We ran DFT (LDA) on antiperovskite Sc3AlN and found that its density of states within about 0.2 eV of the Fermi level is 0.439 states/eV per atom.
When rock-salt scandium antimonide is calculated with DFT-PBEsol, the volume is 25 Å³ per atom. When ScSb (Fm-3m) is measured, the volume is 24.87 Å³/atom (diffraction).
We ran DFT-r2SCAN on the hafnium nickel germanide HfNiGe [F-43m, cubic] ((001) in-plane biaxial strain of -3.6%) and found that its electron effective mass is 0.71 electron masses.
When Ag [Fm-3m] (at 3 GPa) is calculated with DFT-PBEsol, the lattice constant a is 4.021 Å, the density is 11.02 g/cm³, the mean distance to the nearest neighbour is 2.843 Å, the shortest distance from Ag to its first shell of neighbours is 2.843 Å, the longest distance from Ag to its first shell of neighbours is 2.843 Å and the change in volume is -2.331 %. In the lab, Ag (cubic close-packed, Fm-3m) at ambient pressure shows a density of 10.5 g/cm³. In the lab, Ag (fcc, Fm-3m) at ambient pressure shows a = 4.09 Å (300 K, derived from recommended density).
We ran SCAN on the hafnium titanium nitride HfTiN2 [R-3m, rhombohedral] and found that its density of states within about 0.2 eV of the Fermi level is 0.389 states/eV per atom and its mean Fermi velocity is 6.553 10⁵ m/s.
We ran DFT-r2SCAN on CaWO4 [I41/amd] (remark: doubtful) and found that its hole mass (harmonic mean over directions) is 6.353 m_e.
When hcp Ru [P63/mmc] is calculated with DFT (LDA), the volume is 13 Å³ per atom. When it is measured, the volume is 13.57 Å³/atom (diffraction).
We ran r2SCAN+rVV10 on the cadmium indium gallium telluride CdInGaTe4 [I-4, tetragonal] and found that its electron effective mass is 0.13 electron masses.